Computed values

When LiFePO4 (olivine, orthorhombic, Pnma) is measured, the ordered moment is 4.09 μB (for Fe, quoted from earlier work).
Task: estimate the LDA result for orthorhombic LiFePO₄ (#43) (AFM stacking of FM (001) layers).
Answer: highest spin magnetic moment among all atomic sites 3.417 μ_B

Q: What does HSE06 give for monoclinic CdMnSeTe (#8) (ε_[100] = +1.5%, uniaxial)?
A: The highest spin magnetic moment among all atomic sites is 4.292 μ_B.

Task: estimate the r2SCAN result for monoclinic YV₂O₆ (#5).
Answer: highest spin magnetic moment among all atomic sites 0.910 μ_B

Q: What does PBEsol give for CsFeS2 (Immm)?
A: The highest spin magnetic moment among all atomic sites is 2.820 μ_B.

Task: estimate the PBE+U result for tetragonal RbNa₂Fe₂F₇ (#139).
Answer: highest spin magnetic moment among all atomic sites 3.760 μ_B

Q: What does PBEsol give for rhombohedral Fe₃Co₂O₅ (#166) (-1.5% [0001] uniaxial strain, lateral dimensions fixed)?
A: The highest spin magnetic moment among all atomic sites is 3.465 μ_B.

In experiments on NiWO4 (P2/c), the ordered moment is 2.25 μB (for Ni, by neutron diffraction, on a single crystal).
Task: estimate the PBE result for wolframite NiWO₄ (FM).
Answer: highest spin magnetic moment among all atomic sites 1.555 μ_B

Task: estimate the PBE result for monoclinic MgMnSe₂ (#8) (+0.5% (001) biaxial strain).
Answer: highest spin magnetic moment among all atomic sites 4.349 μ_B, strain energy 0.227 meV/atom and half-trace of the in-plane stress tensor (compression negative) 0.298 GPa

Task: estimate the PBE result for Gd3SnC (Pm-3m).
Answer: highest spin magnetic moment among all atomic sites 6.855 μ_B

Q: What does PBE give for triclinic CuFePt₂F₁₂ (#2)?
A: The highest spin magnetic moment among all atomic sites is 3.711 μ_B.

Q: What does HSEsol give for monoclinic NaCrO₂ (#12)?
A: The highest spin magnetic moment among all atomic sites is 2.844 μ_B.

Task: estimate the HSE06 result for tetragonal NbVO₄ (#109) (ε_[001] = -4.5%, uniaxial).
Answer: highest spin magnetic moment among all atomic sites 1.403 μ_B

Q: What does r2SCAN give for triclinic CuTiF₆ (#2)?
A: The highest spin magnetic moment among all atomic sites is 0.805 μ_B.

When unstrained InCrO3 (Pnma) is measured, the ordered moment is 2.5 μB (for Cr, 1.5 K, neutron powder diffraction).
Q: What does PBE give for rhombohedral InCrO₃ (#161) (-2% (11-20) biaxial strain)?
A: The highest spin magnetic moment among all atomic sites is 2.693 μ_B, the strain energy is 8.122 meV/atom and the half-trace of the in-plane stress tensor (compression negative) is -5.679 GPa.

Task: estimate the PBEsol result for trigonal Sc₂MnGeTe₅ (#156).
Answer: highest spin magnetic moment among all atomic sites 4.460 μ_B

Q: What does LDA+U give for MgMn3F8 (Immm)?
A: The highest spin magnetic moment among all atomic sites is 4.229 μ_B.

As measured, Ba2NiReO6 (six-layer hexagonal, P3m1) has an ordered moment of 1.6 μB (for Ni, along c, neutron powder diffraction).
Q: What does PBE+U give for cubic Ba₂NiReO₆ (#225)?
A: The highest spin magnetic moment among all atomic sites is 1.820 μ_B.

Task: estimate the HSE06 result for orthorhombic Cd₂MnO₄ (#69) (under an applied pressure of 7.5 GPa).
Answer: highest spin magnetic moment among all atomic sites 2.808 μ_B

Task: estimate the r2SCAN result for MgCoZn8O10 (P3m1).
Answer: highest spin magnetic moment among all atomic sites 2.640 μ_B

Task: estimate the r2SCAN result for triclinic PbNiAsO₄ (#2).
Answer: highest spin magnetic moment among all atomic sites 1.030 μ_B

Q: What does PBE+U give for tetragonal Ni₂ReO₆ (#136)?
A: The highest spin magnetic moment among all atomic sites is 1.660 μ_B.

Measurements on MnNi3 (alloy, Pm-3m) find an ordered moment of 3.2 μB (for Mn, Neutron diffraction).
Q: What does r2SCAN give for MnNi3 (P4/mmm)?
A: The highest spin magnetic moment among all atomic sites is 3.438 μ_B.

Q: What does LDA give for rhombohedral MgMnO₂ (#166) (remark: not the ground state)?
A: The highest spin magnetic moment among all atomic sites is 4.461 μ_B.

Q: What does r2SCAN give for monoclinic Gd₂O₃?
A: The highest spin magnetic moment among all atomic sites is 6.754 μ_B.